Calculated properties

With HSE06+D3, we obtain for Pt3PdS8 in R-3m a calculated lowest direct bandgap of 1.385 eV.
With BLYP, we obtain for the (0001) surface of trigonal Te in P3121 (11.9 Å film) a calculated lowest direct bandgap of 0.519 eV. In experiments on bulk Te (P3221), the band gap is 0.33 eV.
With hybrid DFT (HSE06), we obtain for ordered Cd$_{0.2}$Zn$_{0.8}$Se$_{0.8}$Te$_{0.2}$ in R3m a calculated lowest direct bandgap of 0.659 eV.
With hybrid DFT (HSE06), we obtain for Ca$_{2}$MoO$_{5}$ in C2 a calculated lowest direct bandgap of 4.574 eV.
Calculations on the ordered In$_{0.2}$Ga$_{0.2}$Al$_{0.6}$Sb(010) surface in Imm2 (d$_{slab}$ = 6.6 Å) with HSEsol yield a calculated lowest direct bandgap of 0.932 eV.
Calculations on the NaClF$_{2}$(10$\bar{1}$0) surface in R$\bar{3}$m (d$_{slab}$ = 7.5 Å) with hybrid DFT (HSE06) yield a calculated lowest direct bandgap of 3.693 eV.
Calculations on the ordered In$_{0.5}$Al$_{0.5}$S(100) surface in C2 (d$_{slab}$ = 10.0 Å) with HSEsol yield a calculated lowest direct bandgap of 1.912 eV.
Calculations on Sc$_{2}$BiSbTe$_{6}$ in Cm with rev-vdW-DF2 yield a calculated lowest direct bandgap of 0.689 eV.
With hybrid DFT (HSE06), we obtain for the ordered Cd$_{0.4}$Zn$_{0.6}$S$_{0.6}$Se$_{0.4}$(100) surface in Imm2 (d$_{slab}$ = 4.0 Å) a calculated lowest direct bandgap of 3.219 eV.
Calculations on ordered Hf$_{0.4}$Zr$_{0.4}$Ti$_{0.2}$Se$_{2}$ in Cm with rev-vdW-DF2 (remark: doubtful: the gap is so narrow that the bands may be crossed or inverted) yield a calculated lowest direct bandgap of 0.193 eV.
Calculations on the Na$_{2}$TlPO$_{4}$(100) surface in I$\bar{4}$2m (d$_{slab}$ = 14.1 Å) with hybrid DFT (HSE06) yield a calculated lowest direct bandgap of 3.393 eV.
With DFT-PBEsol, we obtain for the RaAg$_{2}$SnS$_{4}$(010) surface in I222 (d$_{slab}$ = 10.8 Å) a calculated lowest direct bandgap of 1.177 eV.
With HSE06@PBE, we obtain for orthorhombic KCNS a calculated lowest direct bandgap of 5.226 eV.
Calculations on the (100) surface of In6PSb5 in C2 (13.6 Å film) with MS-PBEl yield a calculated lowest direct bandgap of 0.566 eV.
Calculations on a sheet of SiSTe in P2$_{1}$/c (2 ML) with vdW-DF-cx yield a calculated lowest direct bandgap of 2.153 eV.
Calculations on CdZn2STe2 in I-4m2 with hybrid DFT (HSE06) yield a calculated lowest direct bandgap of 1.698 eV.